Computed values

orthorhombic BaPd (space group Cmcm) by r2SCAN → theoretical density 6.60 g/cc, energy above the lowest-energy combination of other phases 9 meV/atom, crystal binding energy relative to isolated atoms 3.65 eV/atom, DOS at EF 0.14 per eV per atom
monoclinic Dy₃NiSn₃ (space group C2/m) by Meep, on r2SCAN → wire-grid ER (193 nm) 18.0 dB, wire-grid pass-axis transmission (193 nm) 31 %
triclinic Ga₁₁O₁₅N (space group P1) by r2SCAN → magnetization M 0.00 μB per atom
trigonal BaSb₂O₆ (space group P-31m) by HSE06 → calculated direct gap Eg^dir 4.94 eV, calculated Eg^SOC 4.83 eV
monoclinic ordered CuGa₀.₅Al₀.₅SeS (space group C2) by strained cells' stresses (r2SCAN) → longitudinal modulus M passed to AMSET 125 GPa
TlPaO3 (space group Pm-3m), (210) surface by r2SCAN → E_surf 0.94 J/m^2
monoclinic Li₅Mg₂Ag₅(001) slab (space group C2/m) by r2SCAN → E_surf 0.75 J/m^2
TlNb6Te3S5 (space group P-6) by r2SCAN+rVV10 → volume 20.1 Å³ per atom
tetragonal ordered Mg₀.₂₅Hg₀.₂₅Cd₀.₅Te(102) slab (space group I-42m) by r2SCAN+rVV10 → E_surf 0.37 J/m^2
scheelite-type BaMoO₄ by B3LYP (remark: without LO-TO splitting) → maximum zone-center phonon frequency (no LO-TO splitting) 913 cm^-1 [expt.: highest zone-centre phonon 892 cm⁻¹ (spontaneous Raman)]
rhombohedral Sb₃Te₂ (space group R-3m) by r2SCAN+rVV10 → plasma frequency anisotropy ωp,mid/ωp,max along the principal axes 1, solar-weighted absorptance of a planar surface 34 %, T_vis (daylight, 10 nm thick film) 8 %, plasmonic figure of merit −ε′/ε″ at 633 nm 0.18, 633 nm reflectivity 71 %, variation of reflectance R with polarisation at 633 nm 6 points
Nb12O29 (space group C2/m) by HSE06 → calculated band gap 0.00 eV